{"compound": "CdZnSSe", "space_group": "P3m1", "method": "MACE-MPA-0 (machine-learned potential)", "remark": "without LO-TO splitting", "highest zone-center phonon frequency [cm⁻¹]": 255}
{"compound": "MgAl", "space_group": "R-3m", "system": "-2% uniaxial strain along [1-100]", "method": "MEAM (force field)", "remark": "without LO-TO splitting", "highest zone-center phonon frequency [cm⁻¹]": 293}
{"compound": "cubic HfSiO₄", "space_group": "F4̄3m", "method": "PBEsol", "remark": "without LO-TO splitting", "highest zone-center phonon frequency [cm⁻¹]": 1071, "observed": "HfSiO4 (I41/amd): highest zone-centre phonon = 1022 cm⁻¹ (powder, Raman spectroscopy)"}
{"compound": "Cd2AsCl", "space_group": "P3m1", "system": "+2.4% biaxial strain in the (0001) plane, other dimensions held", "method": "PBE", "remark": "without LO-TO splitting", "highest zone-center phonon frequency [cm⁻¹]": 185}
{"compound": "hexagonal La₂SSe₂", "space_group": "P6̄m2", "system": "-1.2% biaxial strain parallel to (101̄0)", "method": "PET-MAD-S 1.6+D3(BJ) (machine-learned potential)", "remark": "without LO-TO splitting", "highest zone-center phonon frequency [cm⁻¹]": 318}
{"compound": "trigonal ordered AlP₀.₅Sb₀.₅", "space_group": "P3m1", "system": "-1% strain applied along the [112̄0] axis", "method": "r²SCAN", "remark": "without LO-TO splitting", "highest zone-center phonon frequency [cm⁻¹]": 417}
{"compound": "hexagonal NaAuTe", "space_group": "P6₃/mmc", "method": "MACE-MPA-0 (machine-learned potential)", "remark": "without LO-TO splitting", "highest zone-center phonon frequency [cm⁻¹]": 141}
{"compound": "In2Ga3Al3N8", "space_group": "Pm", "method": "MACE-MPA-0 (machine-learned potential)", "remark": "without LO-TO splitting", "highest zone-center phonon frequency [cm⁻¹]": 756}
{"compound": "CsCl-type MgSc", "system": "+2% strain applied along the [110] axis", "method": "PET-MAD-S 1.6 (machine-learned potential)", "remark": "without LO-TO splitting", "highest zone-center phonon frequency [cm⁻¹]": 277}
{"compound": "monoclinic LiAsSe₂", "space_group": "C2/m", "system": "initial structure: C2/m", "method": "PBEsol", "remark": "without LO-TO splitting", "highest zone-center phonon frequency [cm⁻¹]": 263}
{"compound": "trigonal ordered Sn₀.₅Ge₀.₂₅Si₀.₂₅", "space_group": "P3m1", "system": "(0001) in-plane biaxial strain of +1.5%, no out-of-plane cell relaxation", "method": "PET-OMAD-S (machine-learned potential)", "remark": "without LO-TO splitting", "highest zone-center phonon frequency [cm⁻¹]": 314}
{"compound": "Hf3TiC4", "space_group": "P4/mmm", "method": "PET-MAD-S 1.6 (machine-learned potential)", "remark": "without LO-TO splitting", "highest zone-center phonon frequency [cm⁻¹]": 693}
{"compound": "ZrS₂", "system": "2D sheet", "method": "PBEsol", "remark": "without LO-TO splitting", "highest zone-center phonon frequency [cm⁻¹]": 343}
{"compound": "cubic SrZrO3", "space_group": "Pm-3m", "system": "at 6 GPa", "method": "rigid-ion Morse (force field)", "remark": "without LO-TO splitting", "highest zone-center phonon frequency [cm⁻¹]": 936}
{"compound": "WTe₂", "system": "2D sheet", "method": "optB88-vdW", "remark": "without LO-TO splitting", "highest zone-center phonon frequency [cm⁻¹]": 235}
{"compound": "hexagonal close-packed Os", "method": "PBE", "remark": "without LO-TO splitting", "highest zone-center phonon frequency [cm⁻¹]": 213}
{"compound": "AsSbSeTe₂", "system": "2D sheet, constrained to the ScSbSeTe₂ lattice", "method": "PBE", "remark": "without LO-TO splitting", "highest zone-center phonon frequency [cm⁻¹]": 185}
{"compound": "tetragonal ordered Sc₀.₅Ga₀.₅N", "space_group": "P4/mmm", "system": "under an applied pressure of 6 GPa", "method": "SevenNet-0 (machine-learned potential)", "remark": "without LO-TO splitting", "highest zone-center phonon frequency [cm⁻¹]": 620}
{"compound": "tetragonal NbO₂", "space_group": "P4₂/mnm", "system": "constrained to the RuO₂ lattice", "method": "LDA", "remark": "without LO-TO splitting", "highest zone-center phonon frequency [cm⁻¹]": 835}
{"compound": "Sn2BiNbO6", "space_group": "P4/mmm", "method": "MACE-MPA-0 (machine-learned potential)", "remark": "without LO-TO splitting", "highest zone-center phonon frequency [cm⁻¹]": 725}
{"compound": "orthorhombic TiSi", "space_group": "Cmmm", "system": "+1.6% biaxial strain parallel to (010)", "method": "PBE", "remark": "without LO-TO splitting", "highest zone-center phonon frequency [cm⁻¹]": 338}
{"compound": "4H-Ge", "system": "+1.5% biaxial strain parallel to (101̄0)", "method": "MACE-MPA-0 (machine-learned potential)", "remark": "without LO-TO splitting", "highest zone-center phonon frequency [cm⁻¹]": 267, "observed": "unstrained Ge (diamond type, Fd-3m): highest zone-centre phonon = 301 cm⁻¹ (Raman scattering)"}
{"compound": "monoclinic Sr₂HfSnO₆", "space_group": "C2/m", "method": "PBEsol", "remark": "without LO-TO splitting", "highest zone-center phonon frequency [cm⁻¹]": 785}
{"compound": "trigonal Ga₃Al₃N₃As₂P", "space_group": "P31m", "method": "PET-OMat-S (machine-learned potential)", "remark": "without LO-TO splitting", "highest zone-center phonon frequency [cm⁻¹]": 646}
{"compound": "trigonal ordered ZnS₀.₅Se₀.₅", "space_group": "P3m1", "method": "PBEsol", "remark": "without LO-TO splitting", "highest zone-center phonon frequency [cm⁻¹]": 332}
{"compound": "InGaAl8P10", "space_group": "Cm", "method": "GFN1-xTB (tight binding)", "remark": "without LO-TO splitting", "highest zone-center phonon frequency [cm⁻¹]": 404}
{"compound": "tetragonal Zr₂TiSiO₈", "space_group": "I4̄m2", "method": "rigid-ion Morse (force field)", "remark": "without LO-TO splitting", "highest zone-center phonon frequency [cm⁻¹]": 1026}
{"compound": "trigonal Tl₂As₂SnS₆", "space_group": "P3̄", "method": "PBE", "remark": "without LO-TO splitting", "highest zone-center phonon frequency [cm⁻¹]": 379}
{"compound": "orthorhombic ordered Ge₀.₂₅Si₀.₇₅", "space_group": "Pmn2₁", "method": "LDA", "remark": "without LO-TO splitting", "highest zone-center phonon frequency [cm⁻¹]": 499, "observed": "Ge0.25Si0.75 (diamond-type random alloy, Fd-3m): highest zone-centre phonon = 502 cm⁻¹ (film, 300 K, Raman scattering)"}
{"compound": "rhombohedral Ga₂S₃", "space_group": "R3̄c", "method": "PET-OMat-S (machine-learned potential)", "remark": "without LO-TO splitting", "highest zone-center phonon frequency [cm⁻¹]": 342, "observed": "Ga2S3 (Cc): highest zone-centre phonon = 411 cm⁻¹ (powder, infrared spectroscopy)"}
{"compound": "orthorhombic ordered Si₀.₅Ge₀.₅", "space_group": "Pmma", "system": "(010) in-plane biaxial strain of +3%, no out-of-plane cell relaxation", "method": "LDA", "remark": "without LO-TO splitting", "highest zone-center phonon frequency [cm⁻¹]": 448, "observed": "Si0.5Ge0.5 (diamond-type random alloy, Fd-3m): highest zone-centre phonon = 490 cm⁻¹ (film, 300 K, Raman scattering)"}
{"compound": "NbTe₂", "system": "2D sheet", "method": "PBE", "remark": "without LO-TO splitting", "highest zone-center phonon frequency [cm⁻¹]": 242}